{"compound": "Ba2SF2", "space_group": "P-3m1", "system": "cell parameters taken from Sr2SF2", "method": "vdW-DF-C09", "calculated VBM–CBM gap [eV]": 3.31}
{"compound": "inverse Heusler Fe2CoSi", "space_group": "F-43m", "system": "under biaxial strain of +0.75% in the (001) plane", "method": "hybrid DFT (HSE06)", "remark": "doubtful: the run may have ended in a false, metastable or unconverged electronic or spin state", "density of states within about 0.2 eV of the Fermi energy [states/eV per atom]": 0.491, "spin polarisation of the electronic states near the Fermi level [%]": -49.14, "largest single-site spin moment (m_max) [Bohr magnetons]": 3.042, "elastic strain energy [meV/atom]": -9.443, "mean in-plane normal stress in the tension-positive convention [GPa]": -0.511}
{"compound": "ZrPd2Au", "space_group": "I4/mmm", "method": "DFT (r2SCAN)", "phonon contribution to the basal-plane electrical resistivity at 300 K [micro-ohm cm]": 9.596, "c-axis ρ_e-ph at 300 K [micro-ohm cm]": 11.33, "e-ph coupling constant": 0.173, "electronic mean free path at T = 300 K [nm]": 16.03}
{"compound": "HfZrO4", "space_group": "Pc", "system": "under biaxial strain of -1% in the (001) plane", "method": "DFT (r2SCAN)", "static relative permittivity": 22.7, "experiment": "Hf0.5Zr0.5O2 (ferroelectric orthorhombic, Pca21): static permittivity = 40 (film, 10 nm, C-V measurement)"}
{"compound": "AlScCu2O2Te2", "space_group": "P4mm", "method": "DFT-PBEsol", "calculated density [g/cm^3]": 6.399, "average nearest-neighbor distance ⟨d_NN⟩ [Å]": 2.299, "lattice parameter a [Å]": 3.665, "c-axis lattice parameter [Å]": 9.390, "mean Al-site bond distance (CN = 4) [Å]": 1.945}
{"compound": "Ta2HfB6", "space_group": "P6/mmm", "method": "SevenNet-0 (machine-learned potential)", "remark": "without LO-TO splitting", "highest Γ-point phonon frequency [1/cm]": 817}
{"compound": "Ra4SrO5", "space_group": "I4/m", "method": "DFT-PBEsol", "remark": "doubtful", "electron effective mass m* [m_0]": 0.51}
{"compound": "La2NiTe", "space_group": "R-3m", "method": "PET-OMat-S (machine-learned potential)", "stiffness matrix element C44 [GPa]": 12.15, "ν_H": 0.379, "polycrystalline P-wave velocity [km s⁻¹]": 3.216, "isotropic aggregate V_S [km s⁻¹]": 1.420, "elastic Debye temperature θ_D [K]": 153.8}